Calculated properties

## ZrTiO4 (zirconium titanate) (Pmn2_1), (100)-oriented surface, 5.8 Å thick film
HSE03 results
computed smallest valence-to-conduction band gap at the same k-point: 5.532 eV
measured: bulk ZrTiO4 (alloy, Pbcn): band gap = 3.65 eV (diffuse reflectance at room temperature)

## LuScO3 (lutetium scandium oxide) (P3m1), (11-20)-oriented surface, 6.9 Å thick film
PBE results
computed smallest valence-to-conduction band gap at the same k-point: 3.156 eV

## Bi2O2Se (I4/mmm)
HSE06+D3(BJ) results
computed smallest valence-to-conduction band gap at the same k-point: 2.232 eV

## HfZrO4 (hafnium zirconate) (Pc), (010)-oriented surface, 10.5 Å thick film
PBE0@PBE results
computed smallest valence-to-conduction band gap at the same k-point: 6.560 eV

## MgP2S6Sn (C2), two-dimensional crystal, layer number N = 1
r2SCAN+rVV10 results
computed smallest valence-to-conduction band gap at the same k-point: 2.643 eV

## Br2Cl3Na5 (C2/m), (001)-oriented surface, 12.8 Å thick film
PBE results
computed smallest valence-to-conduction band gap at the same k-point: 4.504 eV

## MoSSe (P-3m1), sheet, 3 layers
vdW-DF-cx results
computed smallest valence-to-conduction band gap at the same k-point: 1.052 eV

## wurtzite CdS (P63mc), (11-20) surface, 8.4 Å film
HSE06 results
computed smallest valence-to-conduction band gap at the same k-point: 2.822 eV
measured: bulk CdS (P63mc): band gap = 2.4 eV (bulk)

## zinc-blende ZnS (F-43m), (110)-oriented surface, 17.1 Å thick film
GLLB-SC results
computed smallest valence-to-conduction band gap at the same k-point: 4.013 eV
measured: ZnS (sphalerite, F-43m): band gap = 3.8 eV (p-type)

## LiAlO2 (lithium aluminium oxide) (P4_12_12), (001)-oriented surface, 6.3 Å thick film
LAK results
computed smallest valence-to-conduction band gap at the same k-point: 4.409 eV

## 2H-AgCoO2 (P63/mmc)
HSEsol results
computed smallest valence-to-conduction band gap at the same k-point: 2.923 eV

## MgCdZn2S4 (P3m1)
PBE results
computed smallest valence-to-conduction band gap at the same k-point: 1.611 eV

## WMoO6 (Amm2), sheet, 1 layer
HSE06 results
computed smallest valence-to-conduction band gap at the same k-point: 1.856 eV

## skippenite (Bi2Se2Te) (R-3m), two-dimensional crystal, 2-layer
HSE06@PBE results
computed smallest valence-to-conduction band gap at the same k-point: 1.161 eV
measured: bulk Bi2Se2Te (alloy, R-3m): band gap = 0.25 eV (ARPES at 10-80 K)

## Na3PS4 (sodium tetrathiophosphate), (001) slab, thickness t ≈ 14 Å (ordered-cell indices), Se substitution at the outermost S sites
HSE06@PBE results
computed smallest valence-to-conduction band gap at the same k-point: 3.234 eV

## stishovite (SiO2) (P42/mnm), (100) surface, 12.7 Å film
PBE0@PBE results
computed smallest valence-to-conduction band gap at the same k-point: 7.275 eV
measured: bulk SiO2 (P42/mnm): optical gap = 8.75 eV (single crystal, 290 K, optical absorption threshold)